Simulation summary

monoclinic barium zirconium selenide BaZr2Se4 (P2_1/m, #11) by r²SCAN+rVV10 => volume 28 Å³/atom
CsRbPtP2 (Cmcm) by r²SCAN+rVV10 => volume 30 Å³/atom
tetragonal potassium orthogermanate (I-42m, #121) by DFT (r2SCAN) => volume 24 Å³/atom; vs experiment: K4GeO4 (P-1): volume 18.37 Å³/atom (diffraction)
orthorhombic Rb4P21I (Cmcm, #63) by r²SCAN+rVV10 => volume 27 Å³/atom; vs experiment: volume 27.29 Å³/atom (diffraction)
monoclinic KTa(PO4)2 (C2/c, #15) by DFT (r2SCAN) => volume 15 Å³/atom
orthorhombic sodium calcium silver antimonide NaCa2AgSb2 (Pmc2_1, #26) by hybrid DFT (HSE06) => volume 27 Å³/atom
AuBrCl2 (C2/c) by rev-vdW-DF2 => volume 28 Å³/atom
cubic palladium telluride Pd2Te (Fm-3m, #225) by DFT (r2SCAN) => volume 20 Å³/atom